Q: What does BLYP give for TiW₃Si₈ (space group Immm, #71) (remark: doubtful: the average over energy may be far from the value at the Fermi level itself, and can even change the other way)?
A: The N(E) within ~0.4 eV of E_F is 0.263 states/eV per atom.

Task: estimate the DFT-PBEsol result for RuCrCN (space group P6₃mc, #186).
Answer: atomic volume 8.9 A^3/atom

In the lab, SiO2 (P42/mnm) shows a volume of 7.75 Å³/atom (diffraction).
Task: estimate the DFT (LDA) result for stishovite (SiO2) (space group P42/mnm).
Answer: atomic volume 7.7 A^3/atom

Task: estimate the PET-OMAD-S+D3(BJ) (machine-learned potential) result for WMoS₄ (space group Pm, #6) ((001) plane strained biaxially by -1%).
Answer: energy difference ΔE with respect to the unstrained lattice 3.258 meV atom⁻¹ and mean in-plane stress σ_∥ (positive = tensile) -3.268 GPa

Q: What does SevenNet-0 (machine-learned potential) give for TaW3C2 (space group P63/mmc)?
A: The lowest optical-branch frequency at the BZ center (negative for an imaginary mode) is -40.96 1/cm.

Task: estimate the DFT (r2SCAN) result for MgZn3O4 (space group Amm2).
Answer: length of lattice vector a 3.261 Å, lattice parameter b 7.802 Å, length of lattice vector c 7.785 Å, ρ_calc 4.769 g/cc and mean NN distance 1.944 Å

Task: estimate the MACE-MPA-0 (machine-learned potential) result for GdNi₃B (space group Pm-3m, #221).
Answer: E_form -0.38 eV/atom

Task: estimate the DFT (LDA) result for K₂BiNbO₆ (space group P4/mmm, #123) (in the K₂TaNbO₆ lattice).
Answer: calculated band-gap energy 0.00 eV

Q: What does rev-vdW-DF2 give for Pb₂Si₃C₃Sn₂ (space group R3m, #160)?
A: The N(E) within ~0.2 eV of E_F is 0.311 states/eV per atom.

Task: estimate the PBE+U result for Sr₅V₂CrO₁₀ (space group Cm, #8).
Answer: net spin moment 0.00 Bohr magnetons per atom

Q: What does DFT-PBE give for Mn₂AuIn (space group P4/mmm, #123) ((110) plane strained biaxially by +2%)?
A: The N(E) within ~0.4 eV of E_F is 0.595 states/eV per atom, the maximum local spin moment is 3.724 μ_B, the energy difference ΔE with respect to the unstrained lattice is 6.881 meV atom⁻¹ and the mean in-plane stress σ_∥ (positive = tensile) is 3.125 GPa.

As measured, MnRhNiSn (L2_1 Heusler, Fm-3m) has a saturation moment per atom of 1.01 μB.
Q: What does rSCAN give for MnRhNiSn (space group F-43m)?
A: The net spin moment is 1.20 Bohr magnetons per atom.

Task: estimate the DFT-PBE result for CaFe2S4 (space group I41/amd).
Answer: maximum local spin moment 1.256 μ_B

Q: What does PET-OMat-S (machine-learned potential) give for In₆AlAs₅Sb₂ (space group Cm, #8)?
A: The E_form is -0.21 eV/atom.

Task: estimate the DFT-PBEsol result for Co5Ni (space group P2/m) (-1.5% biaxial strain in the (001) plane).
Answer: maximum first-shell Co–neighbour separation r_max 2.462 Å and strain perpendicular to the (001) plane 0.823 %

Task: estimate the MACE-MPA-0 (machine-learned potential) result for AgCuTa₂O₆ (space group R32, #155) (remark: without LO-TO splitting).
Answer: highest-frequency Γ mode without LO–TO splitting 850 1/cm

Q: What does PET-OMat-S (machine-learned potential) give for MnFeNi₆ (space group Fm-3m, #225)?
A: The bulk modulus is 185 GPa.

Experiment gives CoFe (Pm-3m) a saturation moment per atom of 2.4 μB (nearly complete atomic order).
Q: What does DFT-PBE give for B2 CoFe (space group Pm-3m)?
A: The net spin moment is 2.23 Bohr magnetons per atom.

Q: What does DFT-PBEsol give for InAl₃O₆ (space group Cm, #8) ((100) plane strained biaxially by -0.75%)?
A: The electron band mass is 0.34 m_0.

Task: estimate the MACE-MPA-0 (machine-learned potential) result for HgY (space group Pm-3m, #221).
Answer: speed of sound (longitudinal, polycrystalline) 3.189 km s⁻¹, shear sound speed (polycrystalline) 1.597 km s⁻¹ and Debye temperature from elastic constants 180.2 K

Task: estimate the DFT-PBEsol result for CrVBi₂ (space group P-3m1, #164).
Answer: length of lattice vector a 4.056 Å, length of lattice vector c 6.107 Å, ρ_calc 9.942 g/cc, mean NN distance 2.788 Å, shortest Bi–X distance (X in the first shell) 2.781 Å and maximum first-shell Bi–neighbour separation r_max 2.810 Å

Q: What does PET-OMAD-S (machine-learned potential) give for GaB2P3 (space group I-4m2)?
A: The elastic constant C44 is 90.56 GPa, the ν_H is 0.244, the Vickers hardness H_V from an empirical formula is 11.87 GPa, the speed of sound (longitudinal, polycrystalline) is 7.993 km s⁻¹, the shear sound speed (polycrystalline) is 4.652 km s⁻¹ and the Debye temperature from elastic constants is 637.0 K.

As measured, Ru (hcp, P63/mmc) has a bulk modulus of 320.8 GPa.
Task: estimate the DFT (LDA) result for face-centered cubic elemental ruthenium.
Answer: bulk modulus 361 GPa

Task: estimate the DFT-PBE result for RbLiCu₂Te₂ (space group P-3m1, #164).
Answer: lowest optical-branch frequency at the BZ center (negative for an imaginary mode) 25.94 1/cm